Computed values

Formula, Space group, Functional, Remark, Result, measured
monoclinic SbSe2Tl, P21/m, HSE06 hybrid DFT, -, theoretical least direct gap 1.01 eV, "SbSe2Tl (monoclinic, P21): band gap 0.82 eV (single crystal)"
monoclinic As4CsFO6, C2/m, HSE06 hybrid DFT, -, theoretical least direct gap 4.36 eV, -
tetragonal zinc indium sulfide, I-42m, HSE06 hybrid DFT, -, theoretical least direct gap 1.74 eV, "ZnIn2S4 (hexagonal, P63mc): band gap 2.4 eV (powder, UV-vis diffuse reflectance)"
monoclinic thulium nickelate, -, r2SCAN+U, 4f levels left out, theoretical least direct gap 0.56 eV, -
orthorhombic F4Lu2O2Sr, Aea2, HSE06 hybrid DFT, -, theoretical least direct gap 6.62 eV, -
monoclinic F6GaLiSn, Pc, DFT (PBEsol), -, theoretical least direct gap 4.51 eV, -
akimotoite (MgSiO3), R-3, r2SCAN0, -, theoretical least direct gap 9.86 eV; density 3.89 g/cm³; energy above competing phases 104 meV/atom, "density 3813 kg/m³, or 3.813 g/cm³ (ilmenite); MgSiO3 (enstatite, Pbca): band gap 8.8 eV (300 K, normal-incidence specular reflectance)"
monoclinic FLaN2Ti, Cc, r2SCANh, -, theoretical least direct gap 2.49 eV; density 5.99 g/cm³; energy above competing phases 53 meV/atom, -
tetragonal thallium metaphosphate, P-421c, r2SCAN+rVV10, -, theoretical least direct gap 3.87 eV, -
orthorhombic Mn2NaO6Y, Pmc21, HSE06 hybrid DFT, -, theoretical least direct gap 2.70 eV, -
CuFeO(AsO4), C2/c, HSE06 hybrid DFT, -, theoretical least direct gap 3.24 eV; density 4.79 g/cm³, -
phenakite-type FLiBe, -, HSE06 hybrid DFT, -, theoretical least direct gap 10.06 eV, -